CuFe2(P2O7)2 (P21/c): calculated and measured properties

Volume. Calculations give 12.78 Å³/atom with r2SCAN+U. In the lab it is 12.65 Å³/atom (298 K, diffraction).